monoclinic CdZn4Se3Te2 (Cm), +0.8% biaxial strain parallel to (001) | DFT-PBEsol | atomic volume 25.7 Å³ per atom
orthorhombic strontium pyrotantalate (Cmc21), -0.75% [010] uniaxial strain | DFT-r2SCAN | atomic volume 14.0 Å³ per atom [experiment: unstrained Sr2Ta2O7 (Cmc21): volume 13.84 Å³/atom (diffraction)]
Pb2ZnHgTe4 (P2/m), at 6 GPa | PET-OMAD-S (machine-learned potential) | atomic volume 26.1 Å³ per atom
trigonal TiAgB (P-3m1) | MACE-MPA-0 (machine-learned potential) | atomic volume 13.2 Å³ per atom
CaCo2Ga2 (I4/mmm) | DFT-HSE06 | atomic volume 16.6 Å³ per atom
orthorhombic CaSnN2 (Pmmn) | PET-OMat-S (machine-learned potential) | atomic volume 15.8 Å³ per atom
tetragonal Ti4NbN4 (I4/m) | DFT-r2SCAN | atomic volume 10.7 Å³ per atom
monoclinic Ti3NbAl8 (Cm) | MACE-MPA-0 (machine-learned potential) | atomic volume 15.8 Å³ per atom
hexagonal diantimony trioxide (P63mc), P = 4 GPa | PET-OMat-S (machine-learned potential) | atomic volume 13.6 Å³ per atom [experiment: Sb2O3 (Fd-3m) at ambient pressure: volume 17.17 Å³/atom (diffraction)]
hexagonal SrAlGe (P-6m2) | rev-vdW-DF2 | atomic volume 25.6 Å³ per atom
WO2 (Pbcn) | vdW-DF | atomic volume 11.4 Å³ per atom [experiment: WO2 (P21/c): volume 11.09 Å³/atom (diffraction)]
BaV5O8 (P4/m) | r2SCAN+D3(BJ) | atomic volume 10.6 Å³ per atom
CuSiP2 (I-42d) | DFT-r2SCAN | atomic volume 17.7 Å³ per atom
tetragonal MnFe2PtCo2 (P4mm) | DFT-PBEsol (remark: doubtful) | atomic volume 12.0 Å³ per atom
tetragonal NbAu2Co (P4/mmm) | PET-OMat-S (machine-learned potential) (remark: doubtful: it relaxed to a cell whose proportions differ from the given one's by over 8%) | atomic volume 16.2 Å³ per atom
rutile stannic oxide (P42/mnm) | DFT-PBEsol | atomic volume 12.1 Å³ per atom [experiment: volume 11.92 Å³/atom (diffraction)]